First-principles data

## SrCa4O5 (C2/m)
a hybrid's calculation of manganese's light (HSE06 ΔSCF on r2SCAN+U's structure, scaled to measurement) results
Mn²⁺ photoluminescence (PL) energy: 2.049 eV

## Co17Y2 (10-11) (R-3m, no. 166), slab: large
r²SCAN results
r²SCAN adsorption energy of S: -2.77 eV